Computed values

| Formula | Symmetry | System | Theory | Remark | Result | measured |
|---|---|---|---|---|---|---|
| InGa7Te8 | P3m1 | - | SevenNet-0+D3(BJ) (machine-learned potential) | - | volume 30.5 Å³/atom | - |
| M'-yttrium tantalate | P2/c | (100)-plane biaxial strain: -1.5% | PBEsol | - | lattice constant a 5.154 Å; lattice constant b 5.341 Å; lattice constant c 5.207 Å; density 7.785 g/cm³; mean distance to the nearest neighbour 1.974 Å; shortest distance from O to its first shell of neighbours 1.874 Å | YTaO4 (M' monoclinic, P2/c): density 7.55 g/cm³ (lightly doped phosphor); YTaO4 (P2/c): a = 5.109, c = 5.296 Å (powder, synchrotron X-ray diffraction, on the paper's own axes) |
| RbHg4As3 | P4/mmm | - | PBE | - | density of states within about 0.2 eV of the Fermi level 0.386 states/eV per atom | - |
| AuAgTe4 | P2/c | +0.75% uniaxial deformation along [010] | PBEsol | without LO-TO splitting | highest zone-center phonon 170 cm-1 | unstrained AuAgTe4 (P2/c): highest zone-centre phonon 158 cm⁻¹ (300 K, polarized Raman) |
| CrCo2 | I4/mmm | - | rSCAN | - | theoretical band gap 0.00 eV | - |
| Zr4SSe6Te | P3m1 | (0001)-plane biaxial strain: +1% | GFN1-xTB (tight binding) | doubtful: it relaxed to a cell whose proportions differ from the given one's by over 8% | volume 24.6 Å³/atom | - |
| HfZrTiO6 | P3m1 | - | LDA | - | electron effective mass 1.75 m_e | - |
| Ni3Zn3GaSb | Amm2 | -1.2% biaxial strain in the (001) plane | LAK | - | density of states within about 0.2 eV of the Fermi level 0.395 states/eV per atom | - |
| PtSO | R3m | - | PET-OMat-S+D3(BJ) (machine-learned potential) | - | volume 16.6 Å³/atom | - |
| Ni3Cu3Sn2 | Pm | -2% uniaxial deformation along [100] | LDA | - | theoretical band gap 0.00 eV | - |
| Au2CuSn3 | Cmc21 | - | PBE | - | volume 22.3 Å³/atom | - |
| Cd2Zn5O7 | R3m | - | MACE-MPA-0 (machine-learned potential) | - | elastic constant C44 24.06 GPa; Poisson's ratio (Hill average) 0.372; longitudinal speed of sound in a polycrystal 5.145 km/s; transverse speed of sound in a polycrystal 2.325 km/s; elastic Debye temperature 326.8 K | - |
| LuNbP2I2 | Pm | +1.5% biaxial strain in the (100) plane | PBE+D3(BJ) | - | lattice constant a 6.155 Å; lattice constant b 3.867 Å; lattice constant c 6.799 Å; density 5.989 g/cm³; mean distance to the nearest neighbour 2.628 Å; shortest distance from I to its first shell of neighbours 2.992 Å | - |
| cadmium bromide | - | ultrathin sheet, under an in-plane biaxial strain of +1.5% | PBEsol | - | ionization potential 7.27 eV | - |
| germanium carbide | Imm2 | - | vdW-DF-cx | - | density of states within about 0.2 eV of the Fermi level 0.058 states/eV per atom | - |
| ScZn5 | P6/mmm | - | PBE | - | theoretical band gap 0.00 eV | - |
| HfZrNi2Si4 | Pm | - | PET-OMat-S (machine-learned potential) | - | lowest optical phonon at the zone centre (negative if imaginary) 91.52 cm⁻¹ | - |
| IrCo | R-3m | (0001)-plane biaxial strain: -0.8% | WC | - | magnetic moment 0.00 μB/atom | - |
| In2B3N5 | Fmm2 | - | vdW-DF-cx | doubtful | hole mass (harmonic mean over directions) 1.066 m_e | - |
| Cd2MgSeTe2 | P3m1 | - | PBE | - | theoretical band gap 0.50 eV | - |
| platinum disulfide | P-3m1 | -1.5% [11-20] uniaxial strain, lateral dimensions fixed | MACE-MPA-0+D3(BJ) (machine-learned potential) | doubtful: it relaxed to a cell whose proportions differ from the given one's by over 8%; without LO-TO splitting | highest zone-center phonon 331 cm-1 | PtS2 (P-3m1): highest zone-centre phonon 343 cm⁻¹ (film, Raman) |
| YGe2TaO6 | Fm-3m | - | PBE0@PBE | - | theoretical smallest direct gap 3.440 eV | - |
| Th3Al2 | P4/mbm | +1.5% biaxial strain in the (001) plane | r²SCAN | - | density of states within about 0.2 eV of the Fermi level 1.109 states/eV per atom; energy relative to the unstrained cell 4.243 meV/atom; mean in-plane stress, positive in tension 1.699 GPa | - |
| InAl5N5P | P3m1 | - | LDA | - | density of states within about 0.4 eV of the Fermi level 0.104 states/eV per atom | - |